{"compound": "Sc2PbZrO6", "space_group": "P4/mmm", "method": "SevenNet-0 (machine-learned potential)", "lowest zone-centre optic mode frequency (negative when imaginary) [cm-1]": -280.7}
{"compound": "KRbTe3", "space_group": "Cmc21, orthorhombic", "method": "r²SCAN", "ΔH_f [eV per atom]": -0.87}
{"compound": "NaFeSn2O6", "space_group": "C2/c", "method": "LAK", "remark": "not the ground state", "CBM effective mass [m_e]": 2.25}
{"compound": "Fe3Li3TeO8", "space_group": "R-3m, rhombohedral", "system": "+1.6% strain applied along the [0001] axis", "method": "GGA-PBEsol", "remark": "doubtful", "density of electronic states g(E) within roughly 0.4 eV on either side of the Fermi level [states/eV per atom]": 0.396, "spin polarisation in the vicinity of the Fermi level [%]": -86.58}
{"compound": "PtTi2Ba4O10", "space_group": "Cmce, orthorhombic", "system": "+1% strain applied along the [010] axis", "method": "HSE06", "calculated E_g [eV]": 3.71}
{"compound": "h-boron nitride", "space_group": "P63/mmc, hexagonal", "method": "optB88-vdW", "average volume per atom [Å3/atom]": 9.1, "experiment": "volume 9.04 Å³/atom (diffraction)"}
{"compound": "Zn6VTi", "space_group": "P4/mmm, tetragonal", "method": "GGA-PBE", "average volume per atom [Å3/atom]": 14.5}
{"compound": "Sr2TiSnO6", "space_group": "I4/m", "method": "GGA-PBE", "ΔH_f [eV per atom]": -2.66}